trigonal TaNbCN in P3m1, no. 156, -2.4% biaxial strain in the (10-10) plane | GGA-PBEsol | V/N 13.2 Å³/atom
L10 MnPd in P4/mmm | RPBE (remark: not the ground state) | V/N 15.7 Å³/atom; vs measured: volume 14.84 Å³/atom (diffraction)
monoclinic YLuSi$_2$O$_7$ in C2, no. 5 | GGA-PBE | V/N 13.1 Å³/atom
cubic MnTe in Fm$\bar{3}$m, no. 225, at 3 GPa | LDA | V/N 19.7 Å³/atom; vs measured: MnTe (P63/mmc) at ambient pressure: volume 24.89 Å³/atom (diffraction)
rhombohedral Y$_2$Pd$_2$BiSb in R3m, no. 160 | GGA-PBEsol | V/N 23.6 Å³/atom
trigonal ordered Cd$_{0.25}$Hg$_{0.25}$Zn$_{0.5}$S in P3m1, no. 156 | PBEsol+D3(BJ) | V/N 21.9 Å³/atom
rhombohedral ordered LuGa$_{0.5}$Al$_{0.5}$O$_3$ in R3, no. 146 | SevenNet-l3i5 (machine-learned potential) | V/N 11.4 Å³/atom
tetragonal LaOCl in P4/nmm, no. 129 | PBE+D3 | V/N 19.5 Å³/atom; vs measured: volume 19.46 Å³/atom (diffraction)